Computed values

Mg<sub>3</sub>CdO<sub>4</sub> (Cmmm, no. 65) was studied in DFT-PBEsol, where its E<sub>form</sub> equals -2.32 eV atom⁻¹.
B19 VPt was studied in r2SCAN+SOC, where its volume per atom equals 14.0 A^3/atom. In experiments on VPt (P4/mmm), the volume is 14.08 Å³/atom (diffraction).
wurtzite gallium(III) nitride (+1.2% uniaxial strain along [1-100]) was studied in DFT-r2SCAN, where its mean transverse strain ε<sub>trans</sub> equals -0.291 %.
Within DFT-r2SCAN, Sc3CoIn2 (P4/mmm) (-2.4% biaxial strain in the (110) plane) is found to have a volume per atom of 19.5 A^3/atom.
Within PET-OMAD-S (machine-learned potential), Al<sub>2</sub>NP (Pmn2<sub>1</sub>, no. 31) is found to have a volume per atom of 14.6 A^3/atom.
GaAl<sub>4</sub>P<sub>5</sub> (Imm2, no. 44) (on the lattice of GaAl4As5) was studied in DD-r2SCANH, where its calculated electronic band gap equals 2.66 eV.
Within TM, TaNbSi<sub>2</sub>C<sub>4</sub> (P3m1, no. 156) is found to have an electronic density of states near the Fermi level (within about 0.2 eV) of 0.377 states/eV per atom.
Sc<sub>3</sub>B<sub>4</sub> (Immm, no. 71) was studied in DFT-PBEsol, where its volume per atom equals 11.7 A^3/atom.
Ta<sub>2</sub>TiCN<sub>2</sub> (Ama2, no. 40) was studied in DFT-PBEsol, where its K<sub>0</sub> equals 280 GPa.
NiPtAl<sub>2</sub> (I-4m2, no. 119) was studied in MACE-MPA-0 (machine-learned potential), where its lowest optical-branch frequency at the BZ center (negative for an imaginary mode) equals 126.3 cm^-1.
Within DFT (LDA), SnZnSe<sub>2</sub> (Pmmn, no. 59) is found to have a volume per atom of 24.6 A^3/atom.
Within DFT-r2SCAN, TiCoGe (P-62m) (+1.2% biaxial strain in the (0001) plane) (remark: doubtful) is found to have a volume per atom of 13.6 A^3/atom.
Within DFT (LDA), Bi<sub>4</sub>Se<sub>4</sub>IBr<sub>2</sub>Cl (Cm, no. 8) is found to have an orientationally averaged effective hole mass (harmonic average) of 3.277 m_0, a G<sub>VRH</sub> of 11.67 GPa, a polycrystalline Young's modulus (Hill) of 29.94 GPa, a highest Γ-point phonon frequency of the simulation cell of 184.5 cm^-1 and a Poisson's ratio (Voigt–Reuss–Hill average) of 0.282.
Within rVV10, MgCd<sub>2</sub>Zn<sub>3</sub>Te<sub>6</sub> (P3m1, no. 156) is found to have a volume per atom of 32.8 A^3/atom.
Within evGW0@r2SCAN, Ga2BP3 (P3m1) (-1.2% uniaxial strain along [0001]) is found to have a calculated electronic band gap of 1.76 eV.
Within DFT-r2SCAN, YSc<sub>3</sub>Zn<sub>4</sub> (P4/mmm, no. 123) is found to have an electron-phonon resistivity at 300 K of 34.1 μΩ cm.
Within PET-MAD-S 1.6+D3(BJ) (machine-learned potential), BaSr<sub>2</sub>CaSe<sub>4</sub> (P2/m, no. 10) (remark: without LO-TO splitting) is found to have a maximum zone-center phonon frequency (no LO-TO splitting) of 199 cm^-1.
Within OFR2, Ti<sub>4</sub>Cr (I4/m, no. 87) (+3% biaxial strain in the (001) plane) is found to have an electronic density of states near the Fermi level (within about 0.2 eV) of 1.392 states/eV per atom, a strain energy of 16.33 meV/atom and an average in-plane stress (tensile positive) of 5.772 GPa.
K<sub>2</sub>Ca<sub>2</sub>BiAs (P4mm, no. 99) was studied in DFT-PBEsol, where its effective mass of electrons equals 0.19 m_0.
Ba<sub>2</sub>LaTaO<sub>6</sub> (C2/m, no. 12) (-3% biaxial strain in the (001) plane, other dimensions held) was studied in DFT-r2SCAN, where its low-frequency dielectric constant equals 27.5. When unstrained Ba(La0.5Ta0.5)O3 (alloy) is measured, the static permittivity is 27.1 (ceramic, at 8.7 GHz).
Within DFT-HSE06, zinc-blende aluminium antimonide (-3.6% biaxial strain in the (001) plane) is found to have a volume per atom of 28.2 A^3/atom. As measured, unstrained AlSb (F-43m) has a volume of 28.86 Å³/atom (diffraction).
Within vdW-DF-C09, stannic oxide (I-4, no. 82) (remark: doubtful: it includes the strain energy of another functional's geometry) is found to have an E<sub>form</sub> of -1.18 eV atom⁻¹. As measured, SnO2 (tetragonal, P42/mnm) has a formation enthalpy of -580.7 kJ/mol (298 K).
Zr<sub>2</sub>N<sub>2</sub>Te (P6<sub>3</sub>/mmc, no. 194) (at 15 GPa) was studied in AM05, where its electronic density of states near the Fermi level (within about 0.2 eV) equals 0.092 states/eV per atom.
Cd<sub>2</sub>Mg<sub>3</sub>ZnTe<sub>6</sub> (P1, no. 1) was studied in r2SCAN0, where its calculated direct band gap equals 3.394 eV.
SiGe<sub>5</sub>N<sub>8</sub> (Cc, no. 9) was studied in DFT-r2SCAN, where its volume per atom equals 12.0 A^3/atom.
Within DFT (LDA), Na<sub>2</sub>ZnO<sub>2</sub> (I4/mmm, no. 139) is found to have a K<sub>0</sub> of 63 GPa.
Within DFT-PBEsol, Ir2CuZn3 (Cmmm) (on the lattice of Ir2AuZn3) (remark: without LO-TO splitting) is found to have a maximum zone-center phonon frequency (no LO-TO splitting) of 234 cm^-1.
Within GW (G0W0@HSE06), Zn<sub>4</sub>As<sub>2</sub>IBr (I-4, no. 82) (+0.8% biaxial strain in the (100) plane) is found to have a calculated direct band gap of 2.578 eV.
Within DFT-PBEsol, Ba3Lu2O7 (I4/mmm) (+2% biaxial strain in the (110) plane, other dimensions held) is found to have a lowest optical-branch frequency at the BZ center (negative for an imaginary mode) of 24.57 cm^-1.
TiAuZn<sub>2</sub> (P4/mmm, no. 123) was studied in DFT-r2SCAN, where its volume per atom equals 15.5 A^3/atom.
Li<sub>2</sub>BaCaSb<sub>2</sub> (P-3m1, no. 164) (on the lattice of Li2BaCaAs2) was studied in AM05 (remark: doubtful: the gap is so narrow that the bands may be crossed or inverted), where its calculated electronic band gap equals 0.03 eV.
RbCdPO<sub>4</sub> (I-4, no. 82) was studied in GW (G0W0@r2SCAN), where its calculated electronic band gap equals 6.03 eV.